Simulation summary

| Crystal | Space group | System | Functional | Remark | Result | measured |
|---|---|---|---|---|---|---|
| cubic CaSiO3 perovskite | Pm-3m | -0.75% biaxial strain in the (001) plane | DFT-LDA | - | computed min. direct gap 5.097 eV | - |
| HfSn3S7Se | R3m | -0.8% (0001) biaxial strain | TASK | - | computed min. direct gap 1.544 eV | - |
| HfRhNiZn | I-4m2 | - | PET-OMat-S (machine-learned potential) | - | lowest optical-branch frequency at the BZ center (negative for an imaginary mode) 126.2 cm-1 | - |
| Zn2PbSe4 | I-42m | - | r2SCAN meta-GGA | without LO-TO splitting | highest optical phonon frequency at Γ 211 cm-1 | - |
| gadolinium aluminum garnet (GAG) | - | lattice fixed to that of Gd3Ga5O12 | r2SCAN meta-GGA | - | B0 137 GPa | - |
| PoSe2 | C2/m | - | rVV10 | - | lowest optical-branch frequency at the BZ center (negative for an imaginary mode) 25.24 cm-1 | - |
| CaLa2GeO6 | R-3 | - | DFT-LDA | - | computed min. direct gap 4.385 eV | - |
| L12 FePd3 | Pm-3m | - | DFT-LDA | - | volume 13.6 A^3/atom | - |
| PtAu5 | P-62m | -2% [1-100] uniaxial strain | DFT (PBEsol) | doubtful | E_strain 3.812 meV per atom | - |
| carbon dioxide phase III | - | - | r2SCAN+D3(BJ)-ATM | - | ΔHf -1.40 eV atom⁻¹ | - |
| HfZrTiTe6 | Cm | +2% uniaxial strain along [010], other dimensions held | r2SCAN+D3(BJ) | - | mean NN distance 2.831 angstrom; shortest Zr–X distance (X in the first shell) 2.868 angstrom; longest Zr–neighbour distance in the first coordination sphere 2.908 angstrom | - |
| Sc3Au2Zn2Ge2 | Cm | - | vdW-DF3-opt2 | - | density of states N(E) averaged over approximately EF ± 0.2 eV 0.599 states/eV per atom | - |
| H6InGaN2F6 | Cm | -1% (001) biaxial strain | r2SCAN meta-GGA | doubtful | mh* (harmonic average over directions) 4.092 mₑ | - |
| HfTi2PdNi3P4 | Pm | at p = 8 GPa | HSE06 hybrid DFT | - | density of states N(E) averaged over approximately EF ± 0.4 eV 0.165 states/eV per atom | - |
| YSc2Au3 | P4/mmm | - | DFT (PBEsol) | - | density of states N(E) averaged over approximately EF ± 0.2 eV 0.730 states/eV per atom | - |
| Pd4Ag3Al | I4/mmm | on the lattice of Pd4Zn3Al | r2SCAN+SOC | - | density of states N(E) averaged over approximately EF ± 0.2 eV 0.226 states/eV per atom | - |
| GeSiC | I41md | - | HSE12 | - | density of states N(E) averaged over approximately EF ± 0.2 eV 0.046 states/eV per atom | - |
| PtNb2Te6 | C2/m | - | r2SCAN+D3(BJ) | - | ΔHf -0.48 eV atom⁻¹ | - |
| NbCrN | P4/nmm | +1.6% (100) biaxial strain | DFT (PBEsol) | - | volume 11.1 A^3/atom | unstrained NbCrN (P4/nmm): volume 11.36 Å³/atom (diffraction) |
| cadmium aluminum selenide (CdAl2Se4) | I-4 | lattice fixed to that of CdAl2S4 | DFT (PBEsol) | - | computed band-gap energy 2.20 eV | unstrained CdAl2Se4 (I-4): band gap 3.08 eV (13 K, optical energy gap) |
| Hg2Be3Se3Te2 | Cm | - | HSE06 hybrid DFT | - | computed band-gap energy 1.30 eV | - |
| V3Ru2 | P4/mmm | +1% (110) biaxial strain | r2SCAN meta-GGA | doubtful | E_strain 3.299 meV per atom | - |
| Mn2Fe3Co2 | Cm | +3.6% shear strain between [010] and [001] | HSE12 | - | net spin moment 2.76 μB/atom | - |
| Mn2MoN | R-3m | - | HSE06 hybrid DFT | not the ground state | computed band-gap energy 0.00 eV | - |